First-principles data

With r²SCAN, we obtain for the strontium titanium lead oxide Sr2TiPbO6 (space group P4/mmm) a ΔEf of -2.60 eV atom⁻¹.
Calculations on Ge1 O8 Sn3 (space group I-42m) (at 15 gigapascals) with GGA-PBEsol yield an atomic volume of 10.1 A^3/atom.
With SCAN, we obtain for intermetallic CuZr (space group Cm) (remark: doubtful: it includes the strain energy of another functional's geometry) a ΔEf of -0.20 eV atom⁻¹.
With GGA-PBE, we obtain for Tm3Co4Ga4 (space group Immm) an atomic volume of 16.6 A^3/atom.
Calculations on the scandium indium nitride ScInN2 (space group C2/m) (-0.8% (001) biaxial strain) with GGA-PBE yield an elastic strain energy of 1.791 meV/atom and a mean in-plane normal stress in the tension-positive convention of -2.789 GPa.
Calculations on LaNiGe2O7 (space group Cmme) with PBE+U yield a cell length a of 7.977 Å, a b of 14.56 Å and a c-axis lattice parameter of 4.765 Å.
With GGA-PBEsol, we obtain for rock salt GdN (-4.5% (001) biaxial strain) an atomic volume of 13.9 A^3/atom. As measured, unstrained GdN (Fm-3m) has a volume of 15.62 Å³/atom (diffraction).
With GGA-PBEsol, we obtain for the magnesium zinc oxide MgZnO2 (space group P3m1) (under uniaxial strain of +1.5% in the [0001] direction, other dimensions fixed) an electron effective mass m* of 0.25 m_e.
With SevenNet-l3i5 (machine-learned potential), we obtain for a sheet of Bi2Te3 (+2% biaxial strain in its plane) an elastic strain energy of 4.070 meV/atom and a mean in-plane stress (σxx + σyy)/2 (negative in compression) of 0.927 N/m.
Calculations on a sheet of Al4 S1 Se2 Te1 (both in-plane lattice constants changed by +3%) with PBE+D3(BJ) (remark: doubtful) yield an electron affinity χ of 3.96 eV.
With GGA-PBE, we obtain for intermetallic CoFe (space group P-6m2) (remark: doubtful) a cell length a of 2.464 Å, a c-axis lattice parameter of 3.930 Å, a density ρ of 9.225 g/cm^3, a mean distance to the closest neighbouring atom of 2.426 Å, a distance from iron to the closest atom in its first coordination shell of 2.426 Å and a longest Fe bond length in the first coordination shell of 2.464 Å. Experimentally, CoFe (phase not stated) has a density of 8.3 g/cm³ (Permendur, nominal 50% Co).
With GGA-PBE, we obtain for MgSnN2 (space group I-42d) a C13 of 102.2 GPa, a C33 of 166.4 GPa, a C44 of 94.36 GPa, a Voigt-Reuss-Hill Poisson ratio ν_VRH of 0.287, a speed of sound (longitudinal, polycrystalline) of 6.356 km s⁻¹ and a transverse elastic wave velocity in the polycrystal of 3.471 km s⁻¹.
With LDA, we obtain for the cobalt nickel silicide CoNi4Si10 (space group R-3m) a ΔEf of -0.50 eV atom⁻¹.
Calculations on the barium calcium titanium oxide BaCa2Ti3O9 (space group Cmmm) with rigid-ion Morse (force field) yield an atomic volume of 11.9 A^3/atom.
Calculations on the titanium chromium oxide TiCr3O6 (space group R3) with LDA yield a net spin moment of 0.20 μ_B/atom.
Calculations on the scandium indium nitride ScIn3N4 (space group Pm-3m) with GGA-PBE yield an atomic volume of 12.7 A^3/atom.
With r2SCAN+D4, we obtain for Ga2PAs (space group P3m1) (on the lattice of In2PAs) (remark: without LO-TO splitting) an ω_max(Γ) of 291 cm⁻¹.
With WC, we obtain for WCr3O12 (space group Pm) an electron effective mass m* of 1.76 m_e.
With r²SCAN, we obtain for O3 Sb1 Ti1 (space group R3m) a computed energy band gap of 0.27 eV.
Calculations on the iron antimonide FeSb2 (space group Pnnm) with GGA-PBEsol (remark: without LO-TO splitting) yield an ω_max(Γ) of 291 cm⁻¹. As measured, it has a highest zone-centre phonon of 269 cm⁻¹ (orthorhombic Pnnm, single crystal, 295 K, polarized infrared reflectance).
Calculations on F5 Ge2 O1 (space group C2/m) with GGA-PBEsol yield an average distance from the Ge site to the atoms in its nearest-neighbour shell of 2.004 Å.
Calculations on cubic SrZrO3 (space group Pm-3m) with LDA yield a ΔEf of -3.66 eV atom⁻¹. In experiments on SrZrO3 (Pnma), the formation enthalpy is -422.6 kcal/mol (298 K).
Calculations on the titanium platinum nickel silicide TiPt2NiSi4 (space group Pm) (+1.5% strain applied along the [010] axis) with GGA-PBE yield a longest Pt bond length in the first coordination shell of 2.983 Å and a mean ε_trans of -0.519 %.
Calculations on the zirconium zinc silicide ZrZnSi (space group P-62m) with GGA-PBE (remark: doubtful: it includes the strain energy of another functional's geometry) yield a ΔEf of -0.52 eV atom⁻¹.